Calculated properties

Formula  Symmetry  Case  Method  Remark  Result  observed
LaYO3  P3m1, #156  +2.4% isotropic strain within the (0001) plane  PBEsol  doubtful  hole mass (harmonic mean over directions) 1.198 m_e  -
Fe3TlO4  I4/m, #87  -  PBE+U  -  volume 14 Å³ per atom  -
KYOS  Pmm2, #25  -  PBEsol  -  static dielectric constant 7  -
Ca2AsCl  P3m1, #156  -1.5% isotropic strain within the (0001) plane  GW (G₀W₀@PBE)  -  computed smallest direct gap 2.473 eV  -
Au2PdIn  P4/mmm, #123  -1% isotropic strain within the (001) plane  LDA  doubtful  energy relative to the unstrained cell 1.438 meV/atom  -
Pb3GeSe4  P4/mmm, #123  -  PBEsol  -  volume 27 Å³ per atom  -
CdZn5SeTe5  P3m1, #156  +2.4% isotropic strain within the (11-20) plane  PET-OMAD-S (machine-learned potential)  -  energy relative to the unstrained cell 8.727 meV/atom; mean in-plane stress, positive in tension 2.045 GPa  -
InAlAs2  P-3m1, #164  -  PBEsol  without LO-TO splitting  highest zone-center phonon frequency 251 cm⁻¹  -
Cd3HgTe4  P-43m, #215  -  PET-OMAD-S (machine-learned potential)  -  bulk modulus 40 GPa  -
B2 HfPd  -  -  WC  -  computed band gap 0.0 eV  -
La3Sn  Pm-3m, #221  -  MACE-MPA-0 (machine-learned potential)  -  longitudinal speed of sound in a polycrystal 3.180 km/s; transverse speed of sound in a polycrystal 1.840 km/s; elastic Debye temperature 191.3 K  -
HfZrTi2O8  I-4, #82  -  PBEsol+U  -  hole mass (harmonic mean over directions) 1.769 m_e  -
AuCrS2  R-3m, #166  -  PBEsol  not the ground state; doubtful  density of states within about 0.2 eV of the Fermi level 0.209 states/eV per atom; spin polarisation near the Fermi level 93.31 %  -
L10 NiCu  P4/mmm  -  PET-OMAD-S (machine-learned potential)  without LO-TO splitting  highest zone-center phonon frequency 287 cm⁻¹  -
Ti4MoCN4  Imm2  -  PBE  -  density of states within about 0.2 eV of the Fermi level 0.460 states/eV per atom; shear modulus (Hill average) 168.5 GPa; Young's modulus (Hill average) 422.0 GPa  -
Ru  -  -  WC  -  lowest optical phonon at the zone centre (negative if imaginary) 195.1 cm⁻¹  -
antifluorite Mg2Ge  -  -  PBE  -  volume 22 Å³ per atom  -
rock-salt TiO  -  -  GFN1-xTB (tight binding)  -  volume 10 Å³ per atom  volume = 9.89 Å³/atom (diffraction)
MnFeCo  I4mm, #107  uniaxially strained by +2% along [100], zero transverse strain  PBE  -  density of states within about 0.2 eV of the Fermi level 1.119 states/eV per atom; mean Fermi velocity 2.778 10⁵ m/s; spin polarisation near the Fermi level 43.72 %; largest spin moment on one atom 2.486 μB  -
Pt2PdNiSi4  Pm  +2% biaxial strain in the (001) plane  PBEsol  -  density of states within about 0.2 eV of the Fermi level 0.244 states/eV per atom; energy relative to the unstrained cell 9.250 meV/atom; mean in-plane stress, positive in tension 5.206 GPa  -
WMoS3Se  P3m1, #156  uniaxially strained by -3.6% along [0001], zero transverse strain  PBE+D3(BJ)  -  energy relative to the unstrained cell 6.434 meV/atom; uniaxial stress, positive in tension -3.340 GPa  -
Zr3Ag  Pm-3m, #221  -1.5% (001) biaxial strain, out-of-plane dimension fixed  PBE  -  computed band gap 0.0 eV  -
KSrHfBiO6  F-43m, #216  -  SevenNet-0 (machine-learned potential)  -  volume 15 Å³ per atom  -
SnZrO3  R3m, #160  -1% isotropic strain within the (0001) plane  PBE+D3(BJ)-ATM  -  computed smallest direct gap 2.791 eV  -